Simulation summary

CsVCl₆ (No. 148)
functional: DFT-LDA
cell volume per atom: 24.0 Å^3/atom

Sc₂O₂ClBr (No. 99)
functional: DFT (PBEsol)
bulk modulus B: 33 GPa

AlPOTeSe₂ (No. 1)
functional: DFT (r2SCAN)
cell volume per atom: 26.1 Å^3/atom

scheelite yttrium niobate
functional: hybrid DFT (HSE06)
remark: doubtful: it includes the strain energy of another functional's geometry
formation enthalpy: -3.37 eV/atom

Ag₈Al (No. 139), (110)-plane biaxial strain: +3%
functional: DFT (r2SCAN)
cell volume per atom: 17.2 Å^3/atom

Na₂MgGeTe₄ (No. 121)
functional: HISS
computed VBM–CBM gap: 1.28 eV

Zr₂BiSb (No. 160), -1.5% [0001] uniaxial strain
functional: DFT (PBEsol)
frequency of the lowest Γ-point optical mode (negative values denote imaginary frequencies): 108.5 cm-1

ZnRh₃ (No. 187)
functional: v2-sregTM
computed VBM–CBM gap: 0.00 eV

Ti₃TaGe₂ (No. 164)
functional: hybrid DFT (HSE06)
density of states N(E) averaged over approximately E_F ± 0.2 eV: 0.440 states/eV per atom
shear modulus (VRH average): 77.46 GPa
aggregate Young's modulus Y (VRH): 200.0 GPa
c11: 270.9 GPa
c12: 117.0 GPa
c13: 96.78 GPa

In₃GaP₃As (No. 8), (001)-plane biaxial strain: +2.4%
functional: hybrid DFT (HSE06)
maximum distance from In to its first-shell neighbors: 2.652 Å
strain component in the direction normal to (001): -1.948 %

LaBiGa₂O₆ (No. 146)
functional: CAM-B3LYP+SOC
bulk modulus B: 145 GPa

Ga2PN (P3m1)
functional: DFT (r2SCAN)
density: 4.907 g/cm3
mean nearest-neighbour (NN) spacing: 2.067 Å
cell parameter a: 3.514 Å
unit-cell parameter c: 5.835 Å
mean N-site bond distance (CN = 4): 2.066 Å

Y2CuPt (Fm-3m)
functional: SCAN
cell volume per atom: 20.5 Å^3/atom

AgAuCuNbTe4 (P222)
functional: hybrid DFT (HSE06)
electron effective mass m*: 0.86 mₑ

TiSn₂O₆ (No. 162)
functional: rigid-ion Morse (force field)
remark: without LO-TO splitting
highest Γ-point phonon frequency: 796 cm-1

AlHI (No. 71), keeping the InHI lattice
functional: DFT (r2SCAN)
remark: doubtful: it relaxed to a cell whose proportions differ from the given one's by over 8%; without LO-TO splitting
highest Γ-point phonon frequency: 4393 cm-1

Ru₄RhPt (No. 187)
functional: DFT (r2SCAN)
phonon resistivity ρ_ph perpendicular to c at T = 300 K: 11.29 μΩ-cm
e-ph resistivity at 300 K (I ∥ c): 17.14 μΩ-cm
electron-phonon coupling strength λ: 0.538
electronic mean free path at T = 300 K: 4.753 nm

Hg₂GeTe₄ (No. 121)
functional: DFT (r2SCAN)
cell volume per atom: 35.2 Å^3/atom

zinc thioaluminate (No. 166)
functional: rVV10
formation enthalpy: -1.07 eV/atom

MgCa₂F₆ (No. 162), +3% [0001] uniaxial strain
functional: hybrid DFT (HSE06)
computed VBM–CBM gap: 9.12 eV

Cs₂CdS₂ (No. 72)
functional: hybrid DFT (HSE06)
cell volume per atom: 35.5 Å^3/atom

BeZn₂STeSe (No. 5)
functional: DFT (PBEsol)
mean electronic dielectric constant ε_∞: 7.279
mean long-wavelength refractive index: 2.698

gallium(II) sulfide (No. 166), -3% [112̄0] uniaxial strain
functional: MACE-MPA-0+D3(BJ) (machine-learned potential)
cell volume per atom: 21.6 Å^3/atom
experiment: unstrained GaS (P63/mmc): volume = 21.57 Å³/atom (diffraction)

MoNi₂Zn (No. 123)
functional: hybrid DFT (HSE06)
remark: without LO-TO splitting
highest Γ-point phonon frequency: 266 cm-1

InBP2 (Pmc21)
functional: hybrid DFT (HSE06)
computed VBM–CBM gap: 0.66 eV

TaVCu₆Zn₄ (No. 139), 20 GPa
functional: hybrid DFT (HSE06)
remark: doubtful: it relaxed to a cell whose proportions differ from the given one's by over 8%
density of states N(E) averaged over approximately E_F ± 0.4 eV: 0.325 states/eV per atom

Al₄GaN₅ (No. 71)
functional: DFT (PBEsol)
remark: without LO-TO splitting
highest Γ-point phonon frequency: 770 cm-1

wurtzite ZnO (P63mc), +4.5% shear strain between [0001] and [11-20]
functional: hybrid DFT (HSE06)
computed direct gap E_g,dir: 2.463 eV
experiment: unstrained ZnO (adamantine, P63mc): band gap = 3.3 eV (300 K)

VFeCoGa (No. 216), (001)-plane biaxial strain: -0.8%
functional: DFT (PBEsol)
cell volume per atom: 11.3 Å^3/atom

Ga₂Al₃P₃As₂ (No. 44), 1 GPa
functional: DFT (r2SCAN)
frequency of the lowest Γ-point optical mode (negative values denote imaginary frequencies): 84.04 cm-1
mean electronic dielectric constant ε_∞: 8.507
mean long-wavelength refractive index: 2.917

CaCu₂C₂ (No. 70)
functional: MACE-MPA-0 (machine-learned potential)
cell volume per atom: 12.5 Å^3/atom

CoCu₅ (No. 123), +1.5% [001] uniaxial strain
functional: TASK
remark: doubtful: the run may have ended in a false, metastable or unconverged electronic or spin state
magnetization M: 0.33 μ_B/atom